crystal & symmetry & case & functional & cell volume per atom [Å³ per atom] & measured \\
\hline
TeAsCl & P6₃mc, #186 & -1.2% uniaxial strain along [1-100] & PET-MAD-S 1.6+D3(BJ) (machine-learned potential) & 26.6 & - \\
SrTa2O6 & P4/mmm & - & GGA-PBEsol & 13.7 & SrTa2O6 (Pnma): volume = 13.12 Å³/atom (diffraction) \\
Ge₄C & R3m, #160 & - & r²SCAN & 18.4 & - \\
V3Cr2 & Fmmm & - & r2SCAN-L & 12.4 & - \\